Simulation summary

HISS gives the (110) surface of tetragonal Co4Ti5W in No. 123 (4.3 Å film) (remark: doubtful: it includes the strain energy of another functional's geometry) a γ_surf of 2.25 J m-2.
r2SCAN meta-GGA gives a neutral ruthenium antisite on the molybdenum site (RuMo) (site 2 of 2) in trigonal Mo2N4NbRu in No. 156 (32-atom cell) an electronic density of states near the Fermi level (within about 0.4 eV) of 0.493 states/eV per atom.
EV93 predicts that a neutral antimony vacancy (VSb) in tetragonal MgRbSb in No. 129 (48-atom cell) (remark: doubtful: the moment doesn't fit the electron count, so bands are partly filled on this k-mesh) has a net spin magnetisation per cell of 0.740 Bohr magnetons and a largest atomic spin magnetic moment of 0.013 Bohr magnetons.
DFT-LDA gives monoclinic CaLiMgN3Si in No. 12 (remark: doubtful: it includes the strain energy of another functional's geometry) a formation energy per atom of -1.29 eV per atom.
DFT (PBEsol) predicts that a neutral Mg-on-Pt antisite in Mg3Pt3Al2 in P63/mcm (32-atom cell) has an electronic density of states near the Fermi level (within about 0.4 eV) of 0.328 states/eV per atom.
PBEsol+DMFT predicts that a scandium-on-zirconium substitution (ScZr) (site 2 of 2) in trigonal ordered Hf0.25Zr0.5Ti0.25N in No. 156 (1 in 8) has a maximum long-time d-shell magnetic moment in the paramagnetic phase of 0.088 Bohr magnetons and a largest instantaneous d-shell moment m_inst of 1.394 Bohr magnetons.
DFT (PBEsol) predicts that the (100) surface of monoclinic Ag4Cu in No. 12 (9.4 Å film) has a γ_surf of 1.26 J m-2.
Experimentally, LaNbO4 (C2/c) has a = 5.558, b = 11.529, c = 5.201 Å (monoclinic fergusonite, 300 K, I2/a setting, powder XRD, on the paper's own axes). HSE06 hybrid DFT gives fergusonite LaNbO4 in C2/c a lattice parameter a of 7.402 Å, a unit-cell edge length b of 11.57 Å, a c lattice constant of 5.240 Å and a lattice parameter β (conventional cell) of 131.8 deg.
r2SCAN meta-GGA predicts that a film with its surfaces parallel to the (001) planes of CaF6Ti (about 8 Å thick, with Cl for the outermost F) has an electron affinity of 4.86 eV.
r2SCAN meta-GGA gives the (100) surface of monoclinic MgO6Zn5 in No. 12 (12.8 Å film) a valence band maximum below the vacuum level of 5.19 eV.
r2SCAN+SOC gives a neutral titanium vacancy (VTi) (site 3 of 5) in monoclinic ordered Zr0.25Ti1.75C in No. 6 (36-atom cell) an electronic density of states near the Fermi level (within about 0.4 eV) of 0.611 states/eV per atom.
optB86b-vdW predicts that Pt substituting for Ni in ScTiIrNi in F-43m (1 in 8) has an electronic density of states near the Fermi level (within about 0.4 eV) of 0.908 states/eV per atom.